DFT results

Formula; Symmetry; Case; Functional; Result; measured
beta-TaNO; P21/c; +0.75% shear strain between [001] and [010]; HSE06; calculated band gap Eg 3.2 eV; unstrained TaNO (P21/c): band gap 2.4 eV (powder, diffuse reflectance)
ZrSnSe2Te2; P2/m; -; HSE06+D3(BJ); calculated band gap Eg 0.0 eV; -
Mg-Ag-Sn compound MgAg2Sn; P4/mmm; -; PBEsol; B0 80 GPa; -
rubidium manganese phosphide RbMnP; P4/nmm; -; PBEsol; volume 27 A^3/atom; -
indium vanadium oxide In3VO7; R3m; +2% biaxial strain in the (0001) plane, other dimensions held; r²SCAN; "energy difference ΔE with respect to the unstrained lattice 6.503 meV atom⁻¹; average in-plane stress (tensile positive) 3.841 GPa"; -
C2H3AgClN; P2_1/m; -; HSE06+BSE; "lowest direct exciton binding energy 1.139 eV; lowest optically allowed excitonic transition energy 3.248 eV; strong optical absorption onset E_onset at 10 μm⁻¹ 3.164 eV; R at 589 nm 11.11 %; refractive index at 589 nm 2.000"; -
CrFe2Ni5; I4/mmm; -2% biaxial strain in the (001) plane; SCAN+rVV10; "DOS within ~0.2 eV of EF 0.854 states/eV per atom; spin polarization ratio near the Fermi energy -2.97 %; maximum local spin moment 2.776 μB"; -
Ba2CoNiSb2; P-6m2; -; PBEsol+DMFT; "max. long-lived d moment (PM state) 1.445 μB; max. d-shell μ_inst 1.686 μB"; -
wurtzite CdS; -; +2% biaxial strain in the (10-10) plane; AM05; volume 25 A^3/atom; unstrained CdS (P63mc): volume 25.12 Å³/atom (diffraction)
hafnium titanium cobalt antimonide Hf3Ti3CoSb2; P-62m; -; PET-OMat-S (machine-learned potential); E_form -0.4 eV per atom; -
orthorhombic Ag3Sn; -; +2% biaxial strain in the (100) plane; HISS; calculated band gap Eg 0.0 eV; unstrained Ag3Sn (Pmmn): band gap 0 eV (a metal, no gap)
MgVO3; Cmcm; +1.6% biaxial strain in the (100) plane; HSE06; electron band mass 2.05 m₀; -